Simulation summary

With r2SCAN, we obtain for titanium orthosilicate (space group I-4) (remark: doubtful) an electron effective mass of 3.85 electron masses.
With r2SCAN, we obtain for FeNbTi (space group Imma) a formation energy of 0.1 eV per atom.
With r²SCAN+SOC, we obtain for Hf3N (space group P6_322) a volume of 17 Å³ per atom.
With revTPSS, we obtain for O6Os2Sr (space group P-31m) a volume of 14 Å³ per atom.
With LDA, we obtain for Ti2Ni (space group I4/mmm) (on the lattice of Ti2Pd) (remark: without LO-TO splitting) a highest zone-center phonon of 290 cm⁻¹.
Calculations on Hg5Zn2Se7 (space group I-4m2) with PET-OMat-S (machine-learned potential) yield an elastic constant C44 of 25.09 GPa, a Poisson's ratio (Hill average) of 0.332, a longitudinal speed of sound in a polycrystal of 3.088 km/s, a transverse speed of sound in a polycrystal of 1.548 km/s and an elastic Debye temperature of 169.0 K.
With MACE-MPA-0 (machine-learned potential), we obtain for Ba2OTe (space group P4/nmm) (on the lattice of Sr2OTe) a lowest optical phonon at the zone centre (negative if imaginary) of 41.02 cm⁻¹.
Calculations on Al10NbW (space group P312) with HSE06 yield a volume of 16 Å³ per atom.
With r²SCAN-L, we obtain for GaNb2 (space group P-62m) (lattice fixed to that of Nb2Si) a density of states within about 0.2 eV of the Fermi level of 0.628 states/eV per atom.
Calculations on Li2O4RbV (space group I-42m) with LDA+U yield a hole mass (harmonic mean over directions) of 1.998 m_e.
With SevenNet-0 (machine-learned potential), we obtain for As2La3Se (space group Immm) (lattice fixed to that of La3As2S) a lowest optical phonon at the zone centre (negative if imaginary) of 65.37 cm⁻¹.
With r2SCAN, we obtain for wurtzite BP (space group P63mc) (+1.5% biaxial strain in the (11-20) plane) (remark: without LO-TO splitting) a highest zone-center phonon of 804 cm⁻¹. As measured, unstrained BP (zinc blende, F-43m) has a highest zone-centre phonon of 794 cm⁻¹ (300 K, Raman scattering).